r2SCAN+D3(BJ) gives the Pb_Bi defect (site 2 of 3) in Bi₃SbSe₃Te₃ (Cm) (1/9 substitution) a substitutional energy of 0.0 eV. HSE06 hybrid DFT gives the Hf_Al defect in TiSi2-type Al₂Ru (1/16 substitution) a calculated widest gap in the density of states around EF of 0.541 eV and a calculated E_gap (HOMO-LUMO) of 0.000 eV. Experimentally, undoped Al2Ru (Fddd) has a band gap of 0.3 eV (polycrystal, 95% dense, Arrhenius fit of resistivity above 500 K). GGA-PBEsol predicts that the neutral Ga_Al defect (5-fold site) in Ca-Ga-Al compound Ca₂Ga₅Al₃ (P4̄m2) (30-atom simulation cell) has a DOS near EF (about ±0.4 eV) of 0.270 states/eV per atom. r2SCAN+D3(BJ) gives the neutral Vac_Se defect (site 3 of 3) in GaIn₃Se₃S (R3m) (32-atom simulation cell) an average outward displacement of the defect's nearest neighbors of -0.248 angstrom and a displacement d_max of the most displaced host atom of 0.257 angstrom. HSE06 hybrid DFT gives Ba₅SrTa₂N₆ (barium strontium tantalum nitride) (Amm2) an electron band mass of 0.52 m_e. r2SCAN+SOC gives the Cu_Mg defect in Mg-Rh-Pd-Ga compound Mg₃RhPd₂Ga₃ (P6̄2m) (1/9 substitution) (remark: doubtful: it includes the strain energy of another functional's geometry) a substitutional energy of 0.9 eV. optPBE-vdW predicts that Fe₃Co₄NiB₄ (iron cobalt nickel boride) (Cm) has a DOS near EF (about ±0.4 eV) of 0.913 states/eV per atom, a DOS spin polarization near EF of -42.83 % and a maximum site-projected spin moment of 2.110 Bohr magnetons. r2SCAN+D3(BJ) gives the neutral Vac_Cs defect (14-fold site) in Cs₂PtP₂ (cesium platinum phosphide) (Cmcm) (30-atom supercell, referenced to the pure elements) (remark: doubtful: it includes the strain energy of another functional's geometry) a defect formation enthalpy ΔHf of 1.9 eV. GGA-PBEsol predicts that the (0001) surface of VRu3 (P63/mmc) (6.3 Å film) has an E_surf of 2.7 J/m2. HSE06 hybrid DFT gives the La-Rh-In compound La₃Rh₂In₃ (P6̄2m) an elastic stiffness c33 of 89.27 GPa, an elastic stiffness c44 of 34.77 GPa, a polycrystalline Poisson's ratio ν (Hill average) of 0.337, a polycrystalline longitudinal sound velocity of 3.652 km s⁻¹, a polycrystalline transverse sound velocity of 1.813 km s⁻¹ and an elastic-constant Debye temperature TD of 205.4 K. PBEsol+SOC predicts that the CoAs₂O₆(101̄1) surface (P3̄1m) (t_film = 9.1 Å) (remark: not the ground state; doubtful: it includes the strain energy of another functional's geometry) has an E_surf of 0.9 J/m2. r2SCAN meta-GGA predicts that Au₂CaBa₃O₄Cl₂ (Pm) has an enthalpy of formation of -2.3 eV per atom.